DFT results

PBE run on GaYPbO₄ in I4mm (remark: without LO-TO splitting) finished: top zone-centre optical mode = 609 cm^-1
GW (G0W0@PBE) run on ordered Ba₀.₅Ca₀.₅TiO₃ in P4mm, biaxially strained by -1.5% in the (001) plane finished: calculated band gap = 3.4 eV
PET-OMat-S+D3(BJ) (machine-learned potential) run on Y2Mn2O7 in Fd-3m, -0.75% uniaxial strain along [001] finished: E(ε) − E(0) = 0.536 meV/atom, uniaxial stress (tension positive) = -2.028 GPa
HSE06 run on PtAs₂ (platinum diarsenide) in C2/c, at the lattice parameters of NiAs₂ finished: calculated band gap = 1.0 eV [experimental value: unstrained PtAs2 (Pa-3): band gap 0.55 eV]
PBE run on CdSnSe₂ in P4/mmm, uniaxial strain ε = -2.4% along [001] finished: electronic DOS in a window of about ±0.2 eV centered on the Fermi energy = 0.190 states/eV per atom, E(ε) − E(0) = 5.135 meV/atom, uniaxial stress (tension positive) = -2.793 GPa
PBEsol run on ordered KCl₀.₅Br₀.₅ in R3̄m finished: lowest ω_opt(Γ) (< 0 if imaginary) = 86.55 cm^-1, average ε∞ = 2.519
MACE-MPA-0 (machine-learned potential) run on CrLaKO₃ in Imm2 (remark: not the ground state) finished: lowest ω_opt(Γ) (< 0 if imaginary) = -123.8 cm^-1
PBEsol run on ordered LiTa₀.₅Nb₀.₅O₃ in R3, P = 6 GPa finished: calculated minimum direct energy gap = 3.659 eV
MACE-MPA-0 (machine-learned potential) run on CuAu-ordered In₀.₅Ga₀.₅Sb finished: lowest ω_opt(Γ) (< 0 if imaginary) = 50.21 cm^-1
PBEsol run on SnKPBr₂ in P6̄m2 finished: VRH shear modulus G = 8.08 GPa, E_VRH = 22.06 GPa, C11 = 36.11 GPa, C12 = 28.30 GPa, C13 = 14.61 GPa, C33 = 57.03 GPa
PBEsol run on MgScGaSnN4 in Pm, +2.4% biaxial strain in the (100) plane (remark: doubtful) finished: static dielectric constant ε0 = 13
LDA run on Zr2Ni2In in P4/mbm finished: electronic DOS in a window of about ±0.2 eV centered on the Fermi energy = 0.619 states/eV per atom
Stillinger-Weber (force field) run on ordered Hg₀.₅Zn₀.₅S in P6₃mc, P3m1-type order, 50% pairs of dissimilar atoms finished: cell volume per atom = 22 Å³ per atom
PBE run on ordered Si₁.₅Ge₁.₅N₄ in Pm finished: calculated band gap = 3.5 eV
PBEsol run on ScAl4BN6 in P3m1 finished: ρ = 3.313 g cm⁻³, avg. NN distance rNN = 1.824 Å, a-axis length = 3.093 Å, unit cell dimension c = 14.99 Å, ⟨d⟩ from the Sc site to its 4 NNs = 2.009 Å
MACE-MPA-0 (machine-learned potential) run on TiLaNO₂ in Pmma, P = 15 GPa finished: cell volume per atom = 12 Å³ per atom
PET-MAD-S 1.6 (machine-learned potential) run on B₃AlP₂Sb₂ in Amm2 (remark: without LO-TO splitting) finished: top zone-centre optical mode = 669 cm^-1
GFN1-xTB (tight binding) run on ordered Sn₀.₀₆₂₅Ge₀.₀₆₂₅Si₀.₈₇₅ in P4̄2m finished: C44 = 51.37 GPa, νH = 0.284, empirically predicted hardness HV = 6.311 GPa, longitudinal wave velocity of the polycrystalline aggregate = 7.181 km/s, polycrystalline transverse sound velocity = 3.946 km/s, Debye temperature ΘD from the average sound velocity = 463.2 K
PBEsol run on Ni₂FeMn in Pmmm finished: cell volume per atom = 11 Å³ per atom
rigid-ion Morse (force field) run on SnZrBa₂O₆ in P4/mmm finished: cell volume per atom = 14 Å³ per atom
MACE-MPA-0 (machine-learned potential) run on SrCaNb2O6 in P4/mmm finished: cell volume per atom = 13 Å³ per atom
PBEsol run on BiFe₂AsO₆ in R3, spin-polarized, FM finished: formation energy per atom = -1.2 eV atom⁻¹
PBE run on ZrP₂ (zirconium diphosphide) in Pnma, uniaxial strain ε = +2% along [010] finished: a-axis length = 6.475 Å, unit cell dimension b = 3.591 Å, unit cell dimension c = 8.768 Å, ρ = 4.991 g cm⁻³, avg. NN distance rNN = 2.610 Å, shortest Zr–neighbor distance in the first coordination shell = 2.711 Å [experimental value: ZrP2 (Pnma): a = 6.505, b = 3.517, c = 8.757 Å (diffraction, on the paper's own axes); unstrained ZrP2 (Pnma): density 5.098 g/cm³ (X-ray)]
PBEsol run on TaNbO5 in Pmn21 finished: directionally averaged hole effective mass (harmonic mean) = 2.280 m₀
optB88-vdW run on ordered WS₁.₇₅Se₀.₂₅ in P3m1, uniaxial strain ε = -1% along [112̄0] (remark: doubtful) finished: effective mass of electrons = 0.60 m₀
PBE run on AlIn₅N₆ in P31m finished: ρ = 6.314 g cm⁻³, avg. NN distance rNN = 2.063 Å, a-axis length = 6.064 Å, unit cell dimension c = 5.658 Å, ⟨d⟩ from the In site to its 4 NNs = 2.184 Å
PET-MAD-S 1.6+D3(BJ) (machine-learned potential) run on zinc-blende InP in F-43m, +2% uniaxial strain along [111] (remark: without LO-TO splitting) finished: top zone-centre optical mode = 295 cm^-1 [experimental value: InP (F-43m): highest zone-centre phonon 304 cm⁻¹ (at room temperature, by Raman scattering, on a single crystal)]
HSE06 run on Ba3ZrTi2O9 in Pmm2, at 3 GPa finished: calculated minimum direct energy gap = 3.964 eV
revPBE run on SnGa in Aem2 finished: cell volume per atom = 28 Å³ per atom
AM05 run on antiperovskite GaMn₃C in Pm3̄m, spin-polarized, FM finished: electronic DOS in a window of about ±0.4 eV centered on the Fermi energy = 0.899 states/eV per atom, electron spin polarization in an energy window around EF = -24.45 %, largest local magnetic moment (spin contribution) = 1.350 μB [experimental value: GaMn3C (Pm-3m): ordered moment 1.54 μB (powder, for Mn, 150 K, neutron diffraction)]
GFN1-xTB (tight binding) run on ordered GaP₀.₂₅As₀.₇₅ in Amm2 finished: cell volume per atom = 24 Å³ per atom
r2SCAN+D3(BJ) run on zincblende molybdenum mononitride finished: electronic DOS in a window of about ±0.2 eV centered on the Fermi energy = 1.001 states/eV per atom, mean Fermi speed = 4.021 10⁵ m/s, relative energy E_rel (reference: P63mc structure) = 431.4 meV/atom